Co2 Ge2 Yb1 in I4/mmm
functional: r2SCAN meta-GGA
cell volume per atom: 15.5 Å3/atom

BaLu2Rh6 in P-3m1
functional: GGA-PBE
cell volume per atom: 18.5 Å3/atom

Ca1 H5 La1 in P4/mmm
functional: r2SCAN meta-GGA
cell volume per atom: 11.7 Å3/atom

As1 Be1 S3 Tl1 in Cmce
functional: r2SCAN+rVV10
cell volume per atom: 21.6 Å3/atom

CaLa2TiO6 in P21/c
functional: r2SCAN meta-GGA
cell volume per atom: 13.6 Å3/atom

Ag2 Ba2 O3 in C2/m
functional: r2SCAN meta-GGA
cell volume per atom: 22.7 Å3/atom

Ra2ZnN2 in I4/mmm
functional: r2SCAN+rVV10
cell volume per atom: 24.0 Å3/atom

BaBiO2Cl in Cmcm
functional: r2SCAN meta-GGA
cell volume per atom: 22.1 Å3/atom

melilite-type Ba₂ZnGe₂OS₆
functional: r2SCAN meta-GGA
cell volume per atom: 25.1 Å3/atom
observed: volume 24.96 Å³/atom (diffraction)

RbNb(BO3)2 in R-3m
functional: r2SCAN meta-GGA
cell volume per atom: 13.2 Å3/atom
observed: RbNb(BO3)2 (Pc): volume 13.71 Å³/atom (diffraction)

Ac1 Bi1 Pb1 Pd1 in P4/nmm
functional: r2SCAN meta-GGA
cell volume per atom: 29.3 Å3/atom

PbCdBr3 in P-3m1
functional: r2SCAN+rVV10
cell volume per atom: 33.6 Å3/atom